Simulation summary

As measured, unstrained InGaO3 (P63/mmc) has a volume of 11.42 Å³/atom (diffraction). According to SevenNet-0 (machine-learned potential), InGaO3 (space group Cm) (-1% uniaxial strain along [010]) has a volume per atom of 12.7 Å^3/atom. Experimentally, Ca5Ga2As6 (Pbam) has a volume of 23.90 Å³/atom (diffraction). At the r²SCAN level, Ca5Ga2As6 (space group Pbam, #55) shows a volume per atom of 24.0 Å^3/atom.